## GaP (gallium phosphide), (320) face
r²SCAN+rVV10 results
surface formation energy: 1.31 J/m²
lab value: GaP (F-43m): surface energy 0.94 J/m² ((110) face, fracture energy, fracture experiments)

## orthorhombic zirconium(IV) nitride, point defect Fe_i
r2SCAN results
interstitial iron binding energy: -2.20 eV
ΔV on adding one Fe atom: 5.2 Å^3
ΔM_tot of the cell on adding one Fe atom: 0.00 μB

## NbAs (niobium arsenide) (P-6m2, No. 187)
r2SCAN results
atomic volume: 17.6 Å³ per atom
lab value: NbAs (I41md): volume 17.39 Å³/atom (diffraction)

## ZnAl2Te4 (zinc aluminum telluride) (I-4, No. 82), (100) face, atoms: as cut
r²SCAN+rVV10 results
semilocal ionization energy: 6.13 eV
EA (semi-local DFT): 4.23 eV

## cubic strontium fluoride (Fm-3m, No. 225)
r2SCAN results
rigidity modulus: 36 GPa
Young modulus: 92 GPa
lab value: shear modulus 35 GPa (cubic, 293 K, polycrystal average from single-crystal data), Young's modulus 85 GPa (single crystal)

## Ca2Hf3O8 (C2/m, No. 12), point defect Fe_i
the study of a defect (r²SCAN, against HSE06's band edges) results
defect formation energy for a midgap Fermi level, minimized over the allowed atomic chemical potentials: 1.18 eV
interstitial formation energy at mid-gap (elemental reference): 1.18 eV

## Sc6IrSb2 (P-62m, No. 189)
r²SCAN+rVV10 results
remark: the magnetic order is undecided
maximum on-site magnetic moment: 0.34 μB
magnetization: 0.18 T
spin polarization ratio at the Fermi energy (absolute value): 28 %
energy change from FM to the most stable non-FM ordering: 4 meV per magnetic atom

## SrGeO3 (strontium germanate) (P2_1/c, No. 14)
HSE06 results
theoretical electronic band gap: 5.12 eV
lab value: SrGeO3 (cubic perovskite, Pm-3m): band gap 2.7 eV

## Zn3BeTe4 (P-43m, No. 215)
r²SCAN with spin-orbit coupling results
spin-orbit split-off energy ΔSO (r2SCAN): 0.879 eV
VBM spin splitting (r2SCAN): 0.000 meV
CBM spin splitting (r2SCAN): 4 meV
r2SCAN VBM valley splitting: 0.000 meV

## Zr3PbC (Pnma, No. 62)
r2SCAN results
atomic volume: 19.3 Å³ per atom

## praseodymium zirconate pyrochlore
r2SCAN results
formation enthalpy: -3.75 eV/atom

## ZnInGaO4 (indium gallium zinc oxide) (R3m, No. 160), (10-11) face
r2SCAN results
remark: may be polar
surface formation energy: 1.16 J/m²

## SrLaInO4 (Pnma, No. 62)
r2SCAN results
net magnetic moment μ: 0.00 μB per atom

## chalcopyrite cadmium tin arsenide
r2SCAN results
bulk modulus B0: 55 GPa

## WSi (P2_13, No. 198)
r2SCAN results
net magnetic moment μ: 0.00 μB per atom

## Ni2ScSbO6 (R3, No. 146)
r2SCAN results
atomic volume: 10.8 Å³ per atom